First-principles data

When PtMn$_3$ (No. 223) is calculated with PBEsol, the magnetic moment is 0.4 μB per atom.
When AgBiSeTe (No. 166) is calculated with PBEsol, the density is 7.711 g/cm³, the mean distance to the nearest neighbour is 2.845 Å, the lattice constant a is 4.339 Å, the lattice constant c is 41.47 Å and the mean distance from the Bi site to its 7 nearest neighbours is 3.211 Å.
We ran BLYP on HfSc3Ru6Ni2 (R3m) and found that its density of states within about 0.4 eV of the Fermi level is 0.929 states/eV per atom.
We ran HSE06 on Sn$_3$RuY$_3$Ge$_2$ (No. 189) (under uniaxial strain of +1.5% in the [1-100] direction, other dimensions fixed) and found that its density of states within about 0.2 eV of the Fermi level is 0.415 states/eV per atom, its energy relative to the unstrained cell is 0.772 meV/atom and its uniaxial stress, positive in tension is 0.846 GPa.
We ran MGGAC on Pb$_2$GeBr$_6$ (No. 166) (remark: doubtful) and found that its hole mass (harmonic mean over directions) is 1.994 m_e.
When GaCo$_2$Fe (No. 123) is calculated with SevenNet-0 (machine-learned potential), the lowest optical phonon at the zone centre (negative if imaginary) is 93.08 cm⁻¹.
We ran HSEsol on PbInZn$_4$Hf$_6$ (No. 139) (+2% (001) biaxial strain) and found that its density of states within about 0.4 eV of the Fermi level is 0.554 states/eV per atom.
When Ni$_4$PdCo$_3$ (No. 8) is calculated with HSE06, the computed band gap is 0.0 eV.
When Hf$_5$Se$_4$ (No. 87) is calculated with HSE06 (remark: doubtful), the density of states within about 0.2 eV of the Fermi level is 0.269 states/eV per atom.
When Ga$_3$Lu (No. 221) is calculated with HSE06, the formation energy is -0.5 eV per atom. Experiment gives it a formation enthalpy of -209 kJ/mol (high-temperature direct synthesis calorimetry).
When W$_2$ZrNbC$_4$ (No. 10) (at the lattice parameters of HfZrW$_2$C$_4$) is calculated with r²SCAN, the elastic Debye temperature is 626.8 K.
When Sn$_2$AgCuPd$_4$ (No. 129) (pressure: 8 GPa) is calculated with r²SCAN, the volume is 15 Å³ per atom.
We ran HSE06 on MoHf$_2$Se$_3$Te$_3$ (No. 156) (remark: doubtful: it includes the strain energy of another functional's geometry) and found that its formation energy is -0.9 eV per atom.
When C$_7$H$_8$S (No. 4) is calculated with DD-PBE0, the computed band gap is 6.3 eV.
We ran PET-OMat-S (machine-learned potential) on Al$_2$Rh$_3$Fe (No. 123) (-1.6% (001) biaxial strain) and found that its volume is 13 Å³ per atom.
We ran PBEsol on diantimony trisulfide (No. 167) (pressure: 1 GPa) (remark: doubtful: it relaxed to a cell whose proportions differ from the given one's by over 8%) and found that its onset of strong absorption (10 per μm) is 1.233 eV, its reflectance at 589 nm is 51.80 %, its refractive index at 589 nm is 4.555, its extinction coefficient at 589 nm is 2.635, its refractive index at 193 nm is 1.269 and its extinction coefficient at 193 nm is 1.798. Measurements on Sb2S3 (amorphous) at ambient pressure find a refractive index of 3.148 (at 633 nm, ellipsometry).
When In$_4$N$_3$P (No. 8) is calculated with PBEsol+D3, the computed band gap is 0.0 eV.
We ran PBEsol on AgZr$_2$ (No. 65) and found that its bulk modulus is 110 GPa.
When Sc2Ga4AlInO12 (C2) (-2% uniaxial strain along [100]) is calculated with DD-r2SCANH, the computed band gap is 5.5 eV.
We ran HISS on Zn$_2$Pu (No. 191) and found that its computed band gap is 0.0 eV.
When Mn$_2$Ag$_2$NiO$_6$ (No. 148) is calculated with PBEsol (remark: not the ground state), the volume is 11 Å³ per atom.
When Al$_2$NiCoIr$_2$Hf$_2$ (No. 115) (uniaxial [100] strain of -1%) is calculated with PBEsol, the density of states within about 0.2 eV of the Fermi level is 0.507 states/eV per atom, the spin polarisation near the Fermi level is 15.26 %, the largest spin moment on one atom is 0.979 μB, the energy relative to the unstrained cell is 0.940 meV/atom and the uniaxial stress, positive in tension is -1.964 GPa.
When ZrSiC$_2$ (No. 156) (+0.75% (0001) biaxial strain) is calculated with r²SCAN, the volume is 14 Å³ per atom.
We ran rVV10 on SnSeTe (C2/m) and found that its computed band gap is 0.0 eV.
When MoPt4 (I4/m) is calculated with MEAM (force field), the lowest optical phonon at the zone centre (negative if imaginary) is 106.6 cm⁻¹.
We ran WC on MgCdC2N4 (R-3m) (on the lattice of MgZnC2N4) and found that its electron effective mass is 0.92 electron masses.
When PaRbF$_6$ (No. 67) (pressure: 2.5 GPa) is calculated with rVV10 (remark: doubtful: two programs disagree under rVV10), the hole mass (harmonic mean over directions) is 5.295 m_e.
When K2PbSnGeSe4 (Cm) is calculated with HSE06, the computed smallest direct gap is 1.407 eV and the median energy of the optical transitions is 4.189 eV.
When Al$_3$NiAg$_2$ (No. 156) is calculated with MACE-MPA-0 (machine-learned potential), the formation energy is -0.1 eV per atom.
When C$_6$H$_6$S$_6$ (No. 14) (uniaxial [010] strain of +0.8%) is calculated with LDA, the electron effective mass is 1.57 electron masses.
When CdZnTe$_2$ (No. 115) (uniaxial [110] strain of -1.5%) is calculated with LDA, the electron effective mass is 0.06 electron masses.
When In$_4$NP$_2$As (No. 156) is calculated with GFN1-xTB (tight binding), the bulk modulus is 60 GPa.